* ScCo₂Ga₃ (Cmcm): r²SCAN+rVV10 density 7.13 g/cm³, energy above competing phases 77 meV/atom, cohesive energy 4.24 eV/atom, states at Fermi level 0.47 per eV per atom
* BaLaGaO₄ (P2₁2₁2₁): r²SCAN+rVV10 volume 15.2 Å³/atom; vs measured: volume 15.42 Å³/atom (diffraction)